Computed values

When ordered ScMg₀.₅Zn₁.₅ (space group P4/mmm, #123) is calculated with r²SCAN, the calculated band gap is 0.00 eV.
We ran r²SCAN on Lu₃Cu₄Ge₄ (space group Immm, #71) and found that its shear modulus is 75.7 GPa, its Young's modulus is 186 GPa, its Poisson ratio is 0.23, its density is 9.70 g/cm³, its hydrostatic bulk modulus is 113 GPa and its universal anisotropy index is 0.10.
We ran r²SCAN on MoRh₄Pt₄ (space group P1, #1) and found that its calculated band gap with spin-orbit coupling is 0.00 eV.
We ran r²SCAN on Ni₁₂GaB₅ (space group Immm, #71) and found that its plasma frequency is 2.47 eV, its rms Fermi velocity is 2.19 ×10⁵ m/s, its resistivity times mean free path is 19.4 ×10⁻¹⁶ Ω m², its lowest plasma frequency is 2.18 eV, its highest plasma frequency is 2.72 eV and its resistivity times mean free path along best axis is 16.9 ×10⁻¹⁶ Ω m².
When V₂Ni₃Ru₃ (space group Pmmm, #47) is calculated with r²SCAN, the shear modulus is 132 GPa, the Young's modulus is 341 GPa, the Poisson ratio is 0.29, the density is 9.91 g/cm³, the hydrostatic bulk modulus is 268 GPa and the universal anisotropy index is 0.93.
When C₁₄H₃₄B₁₈CoOS₄ (space group P1, #1) is calculated with r2SCAN+rVV10, the field gradient Vzz (Co) is 15.1 ×10²¹ V/m², the field gradient's asymmetry (Co) is 0.06, the quadrupole coupling size (Co) is 154 MHz, the highest NQR line (Co) is 32.9 MHz, the field gradient Vzz (O) is 13.0 ×10²¹ V/m² and the field gradient's asymmetry (O) is 0.79.
When ZrTi3Ru2 (space group P4/mmm) is calculated with r²SCAN, the permittivity at 633 nm (ε1) is 4.3 and the permittivity at 633 nm (ε2) is 32.
We ran r2SCAN+rVV10 on C₆H₃N₅ (space group P2₁/c, #14) and found that its volume is 10.9 Å³/atom. Measurements on it find a volume of 11.39 Å³/atom (100 K, diffraction).
We ran r²SCAN on Ta₅Ir₄Au (space group P4/mmm, #123) and found that its interband ε2 (3 eV) is 20 and its interband ε2 (5 eV) is 13.
When Ca5Ag2In (space group I4/mcm) is calculated with r²SCAN, the shear modulus is 15.4 GPa, the Young's modulus is 39.9 GPa, the Poisson ratio is 0.29, the density is 3.63 g/cm³, the hydrostatic bulk modulus is 32.2 GPa and the universal anisotropy index is 0.45.
When BaCu2Se2 (space group Pnma) is calculated with r2SCAN + spin-orbit coupling, the valence spin splitting is 0.00 meV, the valence spin splitting coefficient α is 0.00 eV Å, the conduction spin splitting is 0.00 meV and the conduction spin splitting coefficient α is 0.00 eV Å.
We ran r²SCAN on ScNbC (space group Pmmn) and found that its elastic constant (C11) is 283 GPa, its elastic constant (C12) is 79.3 GPa, its elastic constant (C13) is 62.6 GPa, its elastic constant (C22) is 422 GPa, its elastic constant (C23) is 64.1 GPa and its elastic constant (C33) is 136 GPa.
We ran r²SCAN on HfCo6Ge6 (space group P6/mmm) and found that its calculated band gap is 0.00 eV.
We ran r2SCAN shifted to the HSE06 gap on KLuCr₂O₈ (space group P3̄m1, #164) and found that its refractive index at long wavelengths is 1.94, its electronic permittivity is 3.76, its refractive index at 589 nm is 2.02, its birefringence at long wavelengths is 0.029, its birefringence at 589 nm is 0.022 and its Abbe number is 16.
We ran r²SCAN on Y3Ru2Ga9 (space group Immm) and found that its electrons per atom (filled shells, Ga 4p) is 2.2 and its band centre from the Fermi level (filled shells, Ga 4p) is -3.47 eV.
We ran r²SCAN on FePdAs₆ (space group C2/m, #12) and found that its nearest neighbours (Fe–As) is 2.32 Å and its nearest neighbours (Pd–As) is 2.46 Å.